Calculated properties

DFT (r2SCAN) run on MgCdSn2O6 [#146] finished: mean atomic volume = 12 Å^3/atom
rVV10 run on GePbC3 [R-3m] (remark: without LO-TO splitting) finished: ω_max(Γ) = 1070 cm^-1
B3LYP run on In3AlPAs3 [#25], at 4 GPa finished: lowest optical-branch frequency at the BZ center (negative for an imaginary mode) = 49.45 cm^-1
PET-OMAD-S (machine-learned potential) run on Pt2AgZn [#47] finished: arithmetic mean of the Voigt and Reuss shear moduli = 41.42 GPa, Hill Young's modulus EH = 115.4 GPa, Poisson's ratio (Hill) = 0.393, polycrystalline longitudinal elastic wave velocity vl = 3.869 km s⁻¹, polycrystalline shear wave velocity = 1.623 km s⁻¹, θD from elastic constants = 222.2 K
SG4 run on Hf2WAl3 [R-3m] finished: bulk modulus B0 = 153 GPa
GW (G₀W₀@r2SCAN) run on LiIrS2 [#156] finished: theoretical min. direct gap = 2.241 eV
DFT (PBEsol) run on TiTaNb2 [#225] finished: mean atomic volume = 17 Å^3/atom
DFT (PBEsol) run on TaRhNi2 [P4/mmm] finished: density of electronic states g(E) within roughly 0.2 eV on either side of the Fermi level = 0.361 states/eV per atom, average Fermi velocity = 2.503 10⁵ m/s, arithmetic mean of the Voigt and Reuss shear moduli = 126.3 GPa, Hill Young's modulus EH = 326.0 GPa, elastic stiffness constant C11 = 391.9 GPa, elastic stiffness constant C12 = 217.8 GPa
MACE-MPA-0 (machine-learned potential) run on Cs2RbNbSe3Te [#8] finished: polycrystalline shear wave velocity = 1.075 km s⁻¹, θD from elastic constants = 103.1 K
hybrid DFT (HSE06) run on KMg2Cd2Sb3 [R-3m] finished: mean atomic volume = 31 Å^3/atom
DFT (r2SCAN) run on In5GaAsPSb4 [#8], uniaxial strain ε = +0.5% along [100] finished: a = 19.46 Å, b lattice parameter = 4.449 Å, unit-cell parameter c = 8.924 Å, density = 5.462 g/cc, ⟨dNN⟩ = 2.648 Å, shortest center-to-vertex distance in the Sb coordination polyhedron = 2.656 Å
PET-OMAD-S (machine-learned potential) run on Cu2AgAl3O6 [#12] finished: mean atomic volume = 10 Å^3/atom
hybrid DFT (HSE06) run on Ga2PBi [P3m1] finished: density of electronic states g(E) within roughly 0.2 eV on either side of the Fermi level = 0.070 states/eV per atom
hybrid DFT (HSE06) run on CuSn [#11] finished: ΔEf = 0.0 eV atom⁻¹
vdW-DF-cx run on infinite-layer SrCuO2 [P4/mmm], +6.75% shear strain between [110] and [001] finished: lowest optical-branch frequency at the BZ center (negative for an imaginary mode) = 134.7 cm^-1
PBEsol+D3(BJ) run on ordered Mg0.25Zn0.75O [#38] finished: theoretical band-gap energy = 1.4 eV; vs expt.: Mg0.25Zn0.75O (alloy, wurtzite, P63mc): band gap = 3.8 eV (film, 300 K, optical absorption)
PET-OMat-S+D3(BJ) (machine-learned potential) run on antimony(III) telluride [#62] finished: arithmetic mean of the Voigt and Reuss shear moduli = 10.27 GPa, Hill Young's modulus EH = 27.46 GPa, Γ-point frequency of the computational cell's topmost phonon branch = 167.1 cm^-1, Poisson's ratio (Hill) = 0.337; vs expt.: Sb2Te3 (R-3m): shear modulus = 18 GPa (polycrystal, 300 K, resonant ultrasound), Young's modulus = 45 GPa (polycrystal, 300 K, resonant ultrasound)
DFT (r2SCAN) run on Ni2GaZn [P63/mmc] finished: intrinsic resistivity at 300 K = 11 μΩ-cm
HISS run on Mg2Cd3S2Se3 [R3m], on the lattice of Mg2Zn3S2Se3 finished: theoretical band-gap energy = 2.8 eV
hybrid DFT (HSE06) run on V3Mo [P4/mmm] finished: elastic stiffness constant C44 = -93.22 GPa
hybrid DFT (HSE06) run on BaScPd2Ga2 [#164] finished: theoretical band-gap energy = 0.0 eV
optB88-vdW run on LiCuInAlTe4 [I-4] finished: average electron effective mass = 0.15 m_e
DFT (r2SCAN) run on BaSnHgO2Cl2 [#8], in the SnPbHgO2Cl2 lattice (remark: without LO-TO splitting) finished: ω_max(Γ) = 559 cm^-1
DFT (r2SCAN) run on CuPd2Sn [#225], in the HfPd2Sn lattice finished: lowest optical-branch frequency at the BZ center (negative for an imaginary mode) = 64.93 cm^-1
MACE-MPA-0 (machine-learned potential) run on HfNb2C3 [#164] finished: bulk modulus B0 = 299 GPa
rVV10 run on ordered TiS1.25Te0.75 [#156] (remark: without LO-TO splitting) finished: ω_max(Γ) = 343 cm^-1
SevenNet-0 (machine-learned potential) run on IrAg2CuAl4 [#156] finished: ΔEf = -0.3 eV atom⁻¹
hybrid DFT (HSE06) run on scandium digermanide [#63] finished: mean atomic volume = 18 Å^3/atom
DFT (PBEsol) run on vacancy-ordered double perovskite Rb2SeBr6 finished: ΔEf = -1.1 eV atom⁻¹
hybrid DFT (HSE06) run on CdZnSi2Sb4 [#82] finished: density = 5.177 g/cc, ⟨dNN⟩ = 2.623 Å, a = 6.206 Å, unit-cell parameter c = 12.01 Å, mean separation ⟨d⟩ between antimony and its 4 closest neighbors = 2.661 Å
DFT (r2SCAN) run on Pd2CuSn2 [#12] finished: mean atomic volume = 18 Å^3/atom
DFT (r2SCAN) run on GaAlS3 [#9] (remark: without LO-TO splitting) finished: ω_max(Γ) = 502 cm^-1